Calculated properties

- 2H-SiC (space group P6_3mc, #186), biaxially strained by +1.6% in the (0001) plane: PBE+D3(BJ) mean atomic volume 11 Å³/atom; vs experiment: unstrained SiC (P63mc): volume 10.34 Å³/atom (diffraction)
- C15 Mo2Zr: DFT (PBE) mean atomic volume 18 Å³/atom; vs experiment: volume 18.15 Å³/atom (diffraction)
- cubic InP (space group F-43m, #216), [001] axis strained uniaxially by -1.5%: CHGNet 0.3.0 (machine-learned potential) mean atomic volume 26 Å³/atom; vs experiment: unstrained InP (F-43m): volume 25.41 Å³/atom (diffraction)
- PtRuTiSi2 (space group I-4m2, #119): DFT (PBEsol) mean atomic volume 15 Å³/atom
- L11 NiCu (space group R-3m): EAM (force field) mean atomic volume 11 Å³/atom
- NiSc (space group Pm-3m, #221): DFT-LDA mean atomic volume 15 Å³/atom; vs experiment: volume 15.94 Å³/atom (diffraction)
- TiZrGe (space group R3m, #160): DFT (PBEsol) mean atomic volume 20 Å³/atom
- bromellite (BeO): DFT (PBE) mean atomic volume 7 Å³/atom; vs experiment: volume 6.90 Å³/atom (diffraction)
- AlNbCN (space group P3m1): DFT (PBEsol) mean atomic volume 12 Å³/atom
- HfBeSi (space group P6_3/mmc, #194): DFT-LDA mean atomic volume 14 Å³/atom
- CaLi2GeO4 (space group I-42m, #121), biaxially strained by +4.5% in the (001) plane: PBEsol+D3 mean atomic volume 11 Å³/atom; vs experiment: unstrained CaLi2GeO4 (I-42m): volume 10.89 Å³/atom (diffraction)
- Al3Pt2 (space group P-3m1, #164): PW91 mean atomic volume 16 Å³/atom
- β-Sn, biaxially strained by -1% in the (001) plane: PET-MAD-S 1.6 (machine-learned potential) mean atomic volume 27 Å³/atom; vs experiment: unstrained Sn (I41/amd): volume 27.05 Å³/atom (diffraction)
- InPdAu (space group F-43m, #216): PET-MAD-S 1.6 (machine-learned potential) mean atomic volume 21 Å³/atom
- PbGe (space group F-43m, #216): r²SCAN+SOC mean atomic volume 32 Å³/atom
- rhombohedral Sb, biaxially strained by +2% in the (0001) plane: DFT (PBEsol) mean atomic volume 30 Å³/atom; vs experiment: unstrained Sb (R-3m): volume 30.21 Å³/atom (299 K, diffraction)
- NiAs-type CuSn, biaxially strained by -1.2% in the (0001) plane: SevenNet-l3i5 (machine-learned potential) mean atomic volume 19 Å³/atom; vs experiment: unstrained CuSn (P63/mmc): volume 19.33 Å³/atom (diffraction)
- SiGe (space group Pmma, #51), biaxially strained by -1% in the (001) plane: LAK mean atomic volume 22 Å³/atom
- PtRuW2 (space group Pmm2, #25): DFT (PBE) mean atomic volume 15 Å³/atom
- CaGaSiH (space group P3m1): DFT (PBEsol) mean atomic volume 16 Å³/atom; vs experiment: volume 17.26 Å³/atom (diffraction)
- Mo (space group Im-3m, #229), biaxially strained by +0.8% in the (001) plane: PW91 mean atomic volume 16 Å³/atom; vs experiment: unstrained Mo (Im-3m): volume 15.58 Å³/atom (diffraction)
- RuCuNi (space group P3m1, #156): PET-OMat-S (machine-learned potential) mean atomic volume 12 Å³/atom
- fcc Pd, P = 10 GPa: r2SCAN meta-GGA mean atomic volume 14 Å³/atom; vs experiment: Pd (Fm-3m) at ambient pressure: volume 14.75 Å³/atom (diffraction)
- YAlN2 (space group P3m1): PET-OMat-S (machine-learned potential) mean atomic volume 14 Å³/atom